Simulation summary

SrLa2P2Cl2 (Cc), (001)-plane biaxial strain: -1% by DFT (PBEsol) → lattice constant a 9.016 Å, lattice parameter b 12.50 Å, length of lattice vector c 7.502 Å, volumetric mass density 4.678 g/cm^3, mean distance to the closest neighbouring atom 2.869 Å, minimum first-shell coordination distance d_min of Cl 2.902 Å
Eu2SrIrO6 (Fm-3m) by DFT (PBEsol) → ΔEf -2.03 eV/atom
VFe (Pm-3m) by DFT (PBE) → density of states within about 0.2 eV of the Fermi energy 1.253 states/eV per atom, average vF 2.914 10⁵ m/s, near-EF spin polarization 60.43 %, maximum atom-resolved spin moment 1.153 μ_B [experimental value: ordered moment = 0.9 μB (for Fe, ordered alloy, sublattice average, slight atomic disorder, neutron diffraction)]
ordered Ti0.5Hf0.5O2 (Cmmm), (001)-plane biaxial strain: -1.6% by DFT (PBEsol) → hole effective mass (harmonic mean over directions) 1.818 mₑ, strain-induced change in total energy 7.391 meV per atom, mean in-plane normal stress in the tension-positive convention -6.356 GPa
GaB2AsSb2 (P3m1) by MS2 → density of states within about 0.2 eV of the Fermi energy 0.159 states/eV per atom
MgCo3O4 (Cm) by rigid-ion Morse (force field) → lowest zone-centre optic mode frequency (negative when imaginary) 114.3 cm^-1
CuCd5O6 (P31m) by revTPSS → maximum atom-resolved spin moment 0.611 μ_B
Lu4AlNbO10 (Cc), (100)-plane biaxial strain: -3.6% by HSEsol → calculated smallest direct gap 4.973 eV
La4MgOS6 (P6_3mc), ε_[0001] = +2%, uniaxial by DFT (PBE) → lattice constant a 9.505 Å, length of lattice vector c 6.978 Å, volumetric mass density 4.795 g/cm^3, mean distance to the closest neighbouring atom 2.565 Å, minimum first-shell coordination distance d_min of S 2.572 Å, distance from sulfur to the furthest atom in its first coordination sphere 3.027 Å
GeTe (F-43m) by DFT-LDA → volume per atom 35.7 Å³/atom [experimental value: GeTe (Fm-3m): volume = 26.81 Å³/atom (diffraction)]
LiAgO (I4/mmm), started as I-4m2 by r2SCAN meta-GGA → volume per atom 13.2 Å³/atom
LiPb2O6I (Fm-3m), biaxially strained by +3% in the (111) plane, cell otherwise fixed by HSE06@PBE → calculated electronic band gap 3.81 eV
ordered MnSi0.25Ge0.75 (R3), (11-20)-plane biaxial strain: +1.5% by PET-OMat-S (machine-learned potential) → volume per atom 13.5 Å³/atom
CuInW2O8 (C2/c) by DFT (PBEsol) → lattice constant a 9.544 Å, lattice parameter b 11.63 Å, length of lattice vector c 4.979 Å, volumetric mass density 8.101 g/cm^3, mean distance to the closest neighbouring atom 1.899 Å, interaxial angle β in the conventional cell 91.62 degrees [experimental value: a = 9.658, b = 11.65, c = 4.986 Å (X-ray diffraction, on the paper's own axes)]
ordered GaP0.625As0.375 (Pm) by DFT (PBE) → volume per atom 21.9 Å³/atom
PdNi3GeSi (Pmma), at p = 4.5 GPa by r2SCAN meta-GGA → density of states within about 0.4 eV of the Fermi energy 0.519 states/eV per atom
Sb2SeTe2, nanosheet, isotropic in-plane strain of +0.5% by WC → calculated electronic band gap 0.70 eV
TaMo2ReS8 (Imm2) by optB88-vdW (remark: doubtful) → effective mass of electrons 0.82 mₑ
Cd5Se2Te3 (R3m), +3.38% shear strain between [1-100] and [11-20] by bond-order (force field) → strain-induced change in total energy 1.961 meV per atom, shear stress 0.592 GPa
1:2 ordered perovskite Ba3MgNb2O9, at p = 10 GPa by r2SCAN meta-GGA (remark: doubtful) → hole effective mass (harmonic mean over directions) 1.236 mₑ
ordered Sn0.375Ge0.375Si0.25 (P3m1), biaxially strained by +1% in the (11-20) plane, cell otherwise fixed by r2SCAN meta-GGA → density of states within about 0.2 eV of the Fermi energy 0.036 states/eV per atom
WCS (C2/m) by PET-MAD-S 1.6 (machine-learned potential) → VRH shear modulus G 119.4 GPa, Young's modulus (Voigt–Reuss–Hill average) 304.2 GPa, VRH Poisson's ratio 0.274, longitudinal sound velocity vl (polycrystalline) 5.978 km s⁻¹, transverse sound velocity vt of the polycrystalline aggregate 3.333 km s⁻¹, ΘD (elastic) 486.1 K
Co2NiSi6 (I4/mmm), (110)-plane biaxial strain: -0.8% by GFN1-xTB (tight binding) → strain-induced change in total energy 0.789 meV per atom, mean in-plane normal stress in the tension-positive convention -1.055 GPa
HfTe2, sheet by DFT (PBE) → work function 4.73 eV